ZrSi2C3 (#44) / DFT-r2SCAN / V/N: 12 A^3/atom
Mg3AsClI2 (#6) / DFT (LDA) / V/N: 31 A^3/atom
1T-NiTe2 (P-3m1) / HSEsol+SOC / V/N: 22 A^3/atom [measured: volume 22.94 Å³/atom (diffraction)]
Pd4Ag (#166) / DFT-HSE06 / V/N: 15 A^3/atom
RbLaAu2Br6 (#146) / DFT-PBEsol / V/N: 31 A^3/atom
Sc5Al3N8 (P4mm) / DFT-HSE06 / V/N: 10 A^3/atom
La2FeAlO6 (I4/m) / DFT-r2SCAN (remark: not the ground state) / V/N: 12 A^3/atom
Sr2CdO3 (P-3m1) / OFR2 / V/N: 15 A^3/atom
CsKPbF6 (P3m1), -1% biaxial strain in the (0001) plane / PBEsol+D3 / V/N: 18 A^3/atom
BaGaBi (#156) / DFT-r2SCAN / V/N: 34 A^3/atom
KNaLiVS4 (#82) / DFT-r2SCAN / V/N: 24 A^3/atom
YScNi4Ga2 (#187) / DFT-HSE06 / V/N: 15 A^3/atom